Computed values

| Formula | Space group | System | Functional | Remark | Result | expt. |
|---|---|---|---|---|---|---|
| CaB2C2 | I4/mcm | (100) surface, 5.3 Å film | r2SCAN | - | computed minimum direct energy gap 2.194 eV | - |
| InAuSb2(11-20) slab | P3m1, trigonal | d_slab = 6.4 Å | r2SCAN | doubtful: the gap is so narrow that the bands may be crossed or inverted | computed minimum direct energy gap 0.156 eV | - |
| LiInSe2(10-10) slab | R-3m, rhombohedral | d_slab = 5.6 Å | LDA | - | computed minimum direct energy gap 0.445 eV | bulk LiInSe2 (Pna21): band gap = 2.8 eV (295 K, optical absorption) |
| ferruccite (NaBF4) | Cmcm | - | GLLB-SC | - | computed minimum direct energy gap 14.83 eV | - |
| KBaSb | P6_3/mmc, hexagonal | - | HSE06 | - | computed minimum direct energy gap 0.979 eV; hole eff. mass (directional harmonic avg.) 0.195 m₀ | - |
| Zn2SnO4 | Cmmm, orthorhombic | - | evGW0@r²SCAN | - | computed minimum direct energy gap 2.748 eV | - |
| ordered Mg0.5Hg0.5S | Pna2_1, orthorhombic | - | AM05 | - | computed minimum direct energy gap 1.588 eV | - |
| BaAg2GeS4(0 0 1) slab | I222, orthorhombic | d_slab = 8.0 Å | HSE12 | - | computed minimum direct energy gap 3.154 eV | - |
| KLi2LuSb2 | P-3m1 | (11-20) surface, 4.6 Å film | HSE06 | - | computed minimum direct energy gap 1.516 eV | - |
| NaCuZrTe3(0 0 1) slab | Pnma, orthorhombic | d_slab = 10.8 Å | r2SCAN | - | computed minimum direct energy gap 0.506 eV | - |
| Cs2Rb2OAt2 | I4/mmm | (100) surface, 8.5 Å film | r²SCAN+D4 | - | computed minimum direct energy gap 0.981 eV | - |
| ordered Zr0.5Ti0.5O2(1 1 0) slab | I4_1md, tetragonal | d_slab = 4.7 Å | HSE06 | - | computed minimum direct energy gap 5.466 eV | bulk Zr0.5Ti0.5O2 (alloy, Pbcn): band gap = 3.65 eV (diffuse reflectance at room temperature) |
| TiGa2F8 | C2/m | (010) surface, 6.9 Å film | LDA | - | computed minimum direct energy gap 3.363 eV | - |
| TeSe(0 0 1) slab | P2_12_12_1, orthorhombic | d_slab = 11.2 Å | HSE12s | - | computed minimum direct energy gap 1.093 eV | bulk Se0.5Te0.5 (alloy, P3121): optical gap = 0.75 eV (approximate, nominal composition, optical absorption) |
| BaCu2Se2 | Pnma | (001) surface, 10.6 Å film | HSE06 | - | computed minimum direct energy gap 1.454 eV | bulk BaCu2Se2 (Pnma): band gap = 1.63 eV (diffuse reflectance) |
| OsTlO3(10-11) slab | R-3, rhombohedral | d_slab = 9.0 Å | HSE06 | - | computed minimum direct energy gap 0.732 eV | - |